DFT results

At the PET-OMat-S (machine-learned potential) level, C54 TiSi2 (Fddd) (+1% biaxial strain in the (001) plane) shows a volume per atom of 14.4 Å³ per atom. Experimentally, unstrained TiSi2 (Fddd) has a volume of 14.14 Å³/atom (diffraction).